Calculated properties

MgSn3O4 (space group Pmm2) by CAM-B3LYP => calculated lowest direct bandgap 5.162 eV
HgHfI6 (space group R-3, No. 148) by rMGGAC => calculated lowest direct bandgap 1.658 eV
BaZrO3 (barium zirconium oxide) (space group I4/mcm, No. 140) by PBE0 => calculated lowest direct bandgap 5.463 eV; vs measured: BaZrO3 (cubic perovskite, Pm-3m): smallest direct gap 4.89 eV (UV-visible transmittance)
Mg6SO3Se2 (space group P1) by B3PW91 => calculated lowest direct bandgap 3.224 eV
Mg3ZnO4 (space group Pm-3m), -3% uniaxial strain along [111] by DFT-LDA => calculated lowest direct bandgap 3.400 eV
Li2ScTlS2Se2 (space group P1, No. 1), -1.5% uniaxial strain along [010] by GW (G0W0 from r2SCAN) => calculated lowest direct bandgap 3.326 eV
KTl2InBr4 (space group P2/m, No. 10), -0.8% biaxial strain in the (100) plane by PBE0 => calculated lowest direct bandgap 3.146 eV
TiSiC2 (space group R3m), -1% uniaxial strain along [0001] by sX-LDA => calculated lowest direct bandgap 1.986 eV
Rb3TeF (space group Pm-3m, No. 221) by HSE06 hybrid DFT => calculated lowest direct bandgap 2.972 eV
Sn2GeSiO8 (space group Cmmm, No. 65) by r2SCAN+rVV10 => calculated lowest direct bandgap 2.368 eV
ordered Sn0.25Si0.75 (space group Cm, No. 8), -1.5% biaxial strain in the (001) plane by r2SCANh => calculated lowest direct bandgap 1.224 eV
Cd3Zn2Se3STe (space group Cm, No. 8), +2% uniaxial strain along [010], other dimensions held by DFT (PBEsol) => calculated lowest direct bandgap 0.416 eV
LaBrI2 (space group P21/m, No. 11) by DFT-LDA => calculated lowest direct bandgap 2.176 eV
NaSe (space group R3m) by HSEsol => calculated lowest direct bandgap 1.278 eV
TiSi4C5 (space group I-4, No. 82), +3.6% biaxial strain in the (001) plane by revTPSS => calculated lowest direct bandgap 1.998 eV
NaTlSe2 (space group R3m, No. 160), on the lattice of NaInSe2 by HSE06 hybrid DFT => calculated lowest direct bandgap 0.827 eV
NaLiTeO4 (space group I-4, No. 82), +0.8% uniaxial strain along [110] by B3LYP => calculated lowest direct bandgap 5.092 eV, energy relative to the unstrained structure 0.079 meV atom⁻¹, uniaxial stress σ (positive in tension) 0.190 GPa
ScBi3Se6 (space group R3m, No. 160) by r2SCAN0 => calculated lowest direct bandgap 1.973 eV
rhombohedral Ba2BiSbO6, on the lattice of Sr2BiSbO6 by r2SCAN+rVV10 => calculated lowest direct bandgap 3.517 eV
Ag4S3O3 (space group P1, No. 1), -2% biaxial strain in the (100) plane by DFT-LDA (remark: doubtful: the gap is so narrow that the bands may be crossed or inverted) => calculated lowest direct bandgap 0.121 eV
Cd2MgSeTe2 (space group Cm, No. 8) by HSE12s => calculated lowest direct bandgap 1.961 eV
BaPBiO6 (space group P312, No. 149), on the lattice of BaVBiO6 by r2SCAN0+SOC => calculated lowest direct bandgap 3.458 eV
Al2NP (space group R3m, No. 160), on the lattice of Ga2NP by HSE06 hybrid DFT => calculated lowest direct bandgap 0.426 eV
cubic boron monoarsenide (space group F-43m, No. 216), +3.6% shear strain between [110] and [001] by BEEF-vdW => calculated lowest direct bandgap 2.811 eV; vs measured: unstrained BAs (zinc blende, F-43m): smallest direct gap 4.12 eV (300 K, spectroscopic ellipsometry)